HSE06 predicts that Cu3VTe3Se (R3m, no. 160) has a calculated minimum direct energy gap of 1.52 eV, a density of 5.68 g/cm³ and a ΔE vs. competing phases of 51 meV per atom. HSE06 predicts that Sr2OI2 (Ibam, no. 72) has a calculated minimum direct energy gap of 4.50 eV. r2SCAN gives CsSb2S4 (P-1, no. 2) a calculated minimum direct energy gap of 1.99 eV. HSE06+D3 gives LiGe3SbTe5 (R3m, no. 160) a calculated minimum direct energy gap of 0.82 eV, a density of 6.38 g/cm³ and a ΔE vs. competing phases of 14 meV per atom. HSE06 gives ZrW2O8 (C2/c, no. 15) a calculated minimum direct energy gap of 5.05 eV and a calculated Eg (with SOC) of 4.99 eV. In experiments on ZrW2O8 (P213), the band gap is 4.0 eV. In experiments on ZrW2O8 (P213), the band gap is 4.0 eV (powder). HSE06 gives pyrophanite (MnTiO3) (R-3) a calculated minimum direct energy gap of 3.48 eV. HSE06 predicts that ZrSnO4 (P2/c, no. 13) has a calculated minimum direct energy gap of 5.40 eV. HSE06 gives Cu2HgIn2S5 (Cm, no. 8) a calculated minimum direct energy gap of 0.80 eV, a density of 5.32 g/cm³ and a ΔE vs. competing phases of 10 meV per atom. HSE06 gives Pb2MgO3 (Pnma, no. 62) a calculated minimum direct energy gap of 3.11 eV. HSE06+D3 predicts that NbI2Br2 (Immm) has a calculated minimum direct energy gap of 1.70 eV, a density of 5.46 g/cm³ and a ΔE vs. competing phases of -22 meV per atom. HSE06 gives Tm3CrO6 (R-3, no. 148) (remark: 4f levels left out) a calculated minimum direct energy gap of 4.89 eV. HSE06 gives GeSeS (I2_12_12_1, no. 24) a calculated minimum direct energy gap of 3.00 eV. HSE06 gives Ba4SrO5 (R-3m) a calculated minimum direct energy gap of 3.46 eV. HSEsol predicts that Cu2CdGeTe2S2 (C2) has a calculated minimum direct energy gap of 1.14 eV, a density of 5.63 g/cm³ and a ΔE vs. competing phases of 29 meV per atom. HSE06+D3 predicts that brookite TiO2 has a calculated minimum direct energy gap of 3.90 eV, a density of 4.25 g/cm³ and a ΔE vs. competing phases of -139 meV per atom. When it is measured, the band gap is 3.0 eV (brookite) and the density is 4.14 g/cm³ (brookite). HSE06 gives CuAu-ordered Ga0.5Al0.5As (P-4m2, no. 115) a calculated minimum direct energy gap of 1.97 eV and a calculated Eg (with SOC) of 1.76 eV. HSEsol predicts that Ge3Sb4O12 (I-43d, no. 220) has a calculated minimum direct energy gap of 4.81 eV, a calculated Eg (with SOC) of 4.76 eV, a density of 5.22 g/cm³ and a ΔE vs. competing phases of 14 meV per atom. r²SCANh predicts that CdGa4As4S (R3m, no. 160) has a calculated minimum direct energy gap of 1.38 eV, a calculated Eg (with SOC) of 1.27 eV, a density of 5.20 g/cm³ and a ΔE vs. competing phases of 9 meV per atom. HSE06 gives Tm2CdS4 (Fd-3m, no. 227) (remark: 4f levels left out) a calculated minimum direct energy gap of 2.13 eV. When it is measured, the band gap is 2.4 eV (spinel). HSE06 predicts that Ca6GeO8 (Fm-3m, no. 225) has a calculated minimum direct energy gap of 4.38 eV. HSE06 predicts that Cu2ZnSiSe2S2 (C2, no. 5) has a calculated minimum direct energy gap of 2.42 eV. HSE06 predicts that CdGaAsS (Pmn2_1, no. 31) has a calculated minimum direct energy gap of 1.49 eV. r²SCAN+rVV10 gives CaGeTe2 (R-3m) a calculated minimum direct energy gap of 1.75 eV. HSE06 gives cubic CdF2 a calculated minimum direct energy gap of 5.80 eV and a calculated Eg (with SOC) of 5.20 eV. In experiments on it, the smallest direct gap is 8.4 eV and the band gap is 8.0 eV (cubic fluorite). HSE06 gives MgNiBr4 (R-3m, no. 166) a calculated minimum direct energy gap of 3.90 eV and a calculated Eg (with SOC) of 3.39 eV. HSE06 gives Ba6Y2Ga4O15 (P2/c, no. 13) a calculated minimum direct energy gap of 5.38 eV, a calculated Eg (with SOC) of 5.36 eV, a density of 5.76 g/cm³ and a ΔE vs. competing phases of -8 meV per atom. HSE06 predicts that Sc2MoO6 (P4_2/mnm, no. 136) has a calculated minimum direct energy gap of 3.10 eV. HSE06 predicts that Ac3AlS6 (Cmc2_1, no. 36) has a calculated minimum direct energy gap of 3.35 eV. HSE06 gives chalcopyrite CuGaS2 a calculated minimum direct energy gap of 2.15 eV, a calculated Eg (with SOC) of 2.14 eV, a density of 4.32 g/cm³ and a ΔE vs. competing phases of -103 meV per atom. When it is measured, the band gap is 2.44 eV (chalcopyrite), the band gap is 2.53 eV and the density is 4.36 g/cm³ (gallite). HSE06 predicts that Mg(OH)F (Pnma) has a calculated minimum direct energy gap of 6.89 eV. HSE06 gives LiSr4B3N6 (Im-3m, no. 229) a calculated minimum direct energy gap of 4.23 eV. r²SCANh gives CaLaMgTaO6 (P2_1, no. 4) a calculated minimum direct energy gap of 5.82 eV, a calculated Eg (with SOC) of 5.73 eV, a density of 6.50 g/cm³ and a ΔE vs. competing phases of -27 meV per atom.